We ran LDA on the face-centered cubic Co(110) surface (film 5.0 angstroms in thickness) and found that its electron work function is 4.73 eV. When Co (fcc, Fm-3m) is measured, the work function is 5 eV.
We ran PBE on a Ru dopant on a Ga site in CuAu-ordered In<sub>0.5</sub>Ga<sub>0.5</sub>Sb (1/8 substitution) and found that its substitution energy E<sub>sub</sub> is 1.82 eV.
When a B dopant on a C site (next to 2 Mo, 1 Nb and 3 Zr) in Zr<sub>2</sub>NbMoC<sub>4</sub> (No. 2) (1/16 substitution) is calculated with PBE, the substitution energy E<sub>sub</sub> is 0.19 eV.
When Ta<sub>6</sub>Mo (No. 12) is calculated with PBEsol, the shortest interatomic distance d<sub>min</sub> is 2.748 Å.
When Ce<sub>2</sub>Cu<sub>3</sub>Zn (No. 8) is calculated with r²SCAN+D3(BJ), the DOS near E<sub>F</sub> (about ±0.2 eV) is 1.102 states/eV per atom.
When the NbRh(110) surface (No. 123) (film 10.0 angstroms in thickness) is calculated with optB88-vdW (remark: doubtful: it includes the strain energy of another functional's geometry), the γ<sub>surf</sub> is 2.59 J/m2.
We ran SevenNet-l3i5+D3(BJ) (machine-learned potential) on wurtzite AlN (P63mc) and found that its mean atomic volume is 10.4 Å^3/atom. In experiments on it, the volume is 10.43 Å³/atom (diffraction).
We ran rev-vdW-DF2 on ordered Hf<sub>0.5</sub>Zr<sub>0.5</sub>Cl<sub>4</sub> (No. 3) (remark: doubtful: it includes the strain energy of another functional's geometry) and found that its formation energy is -1.99 eV atom⁻¹.
We ran r²SCAN on LaY5Al2O12 (Cm) and found that its electron effective mass m* is 0.57 m_e.
We ran PBEsol on In<sub>3</sub>Al<sub>2</sub>GaP<sub>3</sub>As<sub>3</sub> (No. 8) and found that its polycrystalline longitudinal sound velocity is 5.075 km s⁻¹, its transverse wave speed c<sub>T</sub> in a polycrystalline solid is 2.808 km s⁻¹ and its θ<sub>D</sub> from elastic constants is 322.6 K.
When the (010) surface of Ta3CN2 (Amm2) (4.6 Å film) is calculated with LDA, the electron work function is 4.37 eV.
When the Ti(001) surface (No. 225) (film 6.1 angstroms in thickness) is calculated with CHGNet 0.3.0 (machine-learned potential), the γ<sub>surf</sub> is 0.79 J/m2. As measured, Ti (phase not stated) has a mean surface energy of 1.7 J/m² (high temperature, printed temperature unit doubtful).
We ran PBEsol+D3 on Cd<sub>2</sub>ZnTe<sub>3</sub> (No. 6) and found that its m<sub>h</sub>* (harmonic average over directions) is 0.193 m_e.
We ran r²SCAN on the ordered Mg<sub>0.5</sub>Zn<sub>0.5</sub>O(11-20) surface (No. 156) (film 9.9 angstroms in thickness) and found that its electron affinity is 3.46 eV.
We ran HSE06@PBE on a sheet of rhombohedral BiI3 (R-3) (3 layers) and found that its ionization potential (IP) is 6.79 eV. As measured, BiI3 (R-3) has an ionisation energy of 6.3 eV (film, ultraviolet photoelectron spectroscopy).
We ran PBEsol on Li<sub>2</sub>SnGeN<sub>2</sub>O<sub>2</sub> (No. 7) and found that its mean nearest-neighbour (NN) distance of tin for a coordination number of 4 is 2.032 Å and its mean nearest-neighbour (NN) distance of germanium for a coordination number of 4 is 1.845 Å.
When a 2D sheet of HfZrS<sub>2</sub>Te<sub>2</sub> is calculated with PBEsol, the electron work function is 5.00 eV.
We ran SCAN on TiTaC2 (P2/m) (remark: doubtful: it includes the strain energy of another functional's geometry) and found that its formation energy is -0.89 eV atom⁻¹.
When the ilmenite NaSbO<sub>3</sub>(10-11) surface (No. 148) (film 18.0 angstroms in thickness) is calculated with PBE+D3(BJ) (remark: doubtful: it includes the strain energy of another functional's geometry), the γ<sub>surf</sub> is 1.15 J/m2.
When ZnCdSn<sub>2</sub>As<sub>2</sub>P<sub>2</sub> (No. 1) is calculated with PBEsol, the G<sub>Hill</sub> is 31.04 GPa, the E<sub>VRH</sub> is 79.92 GPa, the highest phonon frequency at q = 0 for the cell used in the calculation is 327.9 cm⁻¹, the ΔH<sub>mix</sub> relative to ZnSnAsP (Cc) and CdSnAsP (Cc) is 5.555 meV per atom, the VRH Poisson's ratio is 0.287 and the polycrystalline longitudinal sound velocity is 4.468 km s⁻¹.
We ran PBEsol on the CrFeSeTe(11-20) surface (No. 156) (film 7.7 angstroms in thickness) and found that its DOS near E<sub>F</sub> (about ±0.2 eV) is 0.802 states/eV per atom, its electron spin polarization in an energy window around E<sub>F</sub> is -31.39 % and its largest atomic spin magnetic moment is 2.617 Bohr magnetons.
When Sr<sub>2</sub>N (No. 166) is calculated with PET-OMat-S (machine-learned potential), the mean atomic volume is 30.0 Å^3/atom.
When MoReS<sub>2</sub>Te<sub>2</sub> (No. 44) is calculated with r²SCAN, the length of lattice vector a is 7.023 Å, the cell parameter along the b axis is 7.347 Å and the lattice parameter c is 10.31 Å.
When In<sub>3</sub>Ga<sub>3</sub>Sb<sub>2</sub>As<sub>4</sub> (No. 8) is calculated with r²SCAN, the formation energy is -0.32 eV atom⁻¹.